DFT results

Crystal  Space group  Case  experiment  Functional  Result
orthorhombic copper silver sulfide  Cmcm  -  AgCuS (room-temperature orthorhombic (beta), Cmc21): band gap = 0.9 eV (optical diffuse reflectance)  r2SCAN  calculated widest gap near the Fermi level 0.430 eV; calculated gap between filled and empty levels 0.430 eV
trigonal PtSe4Sn  P-3m1  substitutional Ga on the Sn site, 1 of 4 replaced  -  optB88-vdW  substitution energy -0.17 eV